Simulation summary

rock salt ScN
functional: SCAN
lattice parameter a: 4.492 angstrom
expt.: a = 4.496 Å (face-centred cubic)

EuZn2P2 [P-3m1]
functional: HSEsol
spin contribution to the Eu magnetic moment: 6.87 μ_B

half-Heusler YPtSb
functional: PBE+D3
lattice parameter a: 6.539 angstrom
expt.: a = 6.516 Å (diffraction)

spinel Sn3N4 [Fd-3m, No. 227]
functional: DFT-LDA
single-crystal elastic constant C33: 282 GPa
single-crystal elastic constant C44: 136 GPa
single-crystal elastic constant C66: 136 GPa